| compound | space group | case | measured | functional | remark | result |
|---|---|---|---|---|---|---|
| LaBiOSe2 | P4/nmm | (100) facet, 4.1 Å film | - | DFT-PBEsol | - | electron affinity 4.32 eV |
| CdZn4S4Se | Imm2 | neutral Zn vacancy (site 2 of 4), 30-atom cell, from the pure elements | - | MACE-MPA-0 (machine-learned potential) | - | E_f 3.43 eV |
| brookite TiO2 | Pbca | (010) surface, 9.2 Å film | TiO2 (brookite, Pbca): mean surface energy 1 J/m² (calorimetry) | DFT-PBEsol | - | surface energy per unit area 1.00 J m-2 |
| ordered W0.25Mo0.75Te1.75S0.25 | Pm | - | - | MACE-MPA-0 (machine-learned potential) | doubtful: it includes the strain energy of another functional's geometry | formation energy from the elements -0.25 eV atom⁻¹ |
| wurtzite CdSe | - | (10-10) facet, 7.5 Å film | CdSe (P63mc): electron affinity 4.95 eV (approximate value) | HSE06@PBE | - | electron affinity 4.11 eV |
| ordered MnSb0.25As0.75 | P-6m2 | - | - | PW91 | doubtful: it includes the strain energy of another functional's geometry | formation energy from the elements -0.15 eV atom⁻¹ |
| ordered Hf0.5Zr0.5Si | P2_1/m | - | - | PET-MAD-S 1.6 (machine-learned potential) | - | polycrystalline shear modulus in the Voigt-Reuss-Hill approximation 90.31 GPa; Hill-averaged Young's modulus 221.4 GPa |
| R-phase BiFeO3 | - | Pb_Bi defect, 1 in 6 | - | DFT-PBEsol | doubtful | calculated highest occupied to lowest unoccupied eigenvalue gap 0.000 eV |
| IrCoSi2 | P21 | - | - | MACE-MPA-0+D3(BJ) (machine-learned potential) | - | formation energy from the elements -0.72 eV atom⁻¹ |
| In4AsPN2 | P-42m | - | - | PET-MAD-S 1.6 (machine-learned potential) | - | speed of sound (shear waves, polycrystal) 2.418 km s⁻¹; elastic Debye temperature θ_D 293.7 K |
| tetragonal HfH2 | - | Hf_i^× defect, 24-atom cell | - | DFT-PBEsol | - | mean density of states in a window of roughly ±0.4 eV centred on E_F 0.247 states/eV per atom |
| SiC7 | P-43m | - | - | DFT-PBEsol | - | bulk modulus K 350 GPa |
| ordered HfS0.75Se1.25 | Cm | 2D slab, 1 layer | - | PBE+D3(BJ) | doubtful | effective mass of electrons 0.34 mₑ |
| ordered Ga1.5Al0.5O3 | R3 | - | - | DFT-PBEsol | - | formation energy from the elements -2.21 eV atom⁻¹ |
| PdSe | P6_3/mmc | - | PdSe (P42/mbc): volume 19.50 Å³/atom (153 K, diffraction) | DFT-PBE | - | V/N 18.8 Å^3/atom |
| ordered Ta0.5Nb0.5SSe | C2/m | 2D slab, 1 layer | - | PBE+D3(BJ) | - | E_vac − E_F 4.97 eV |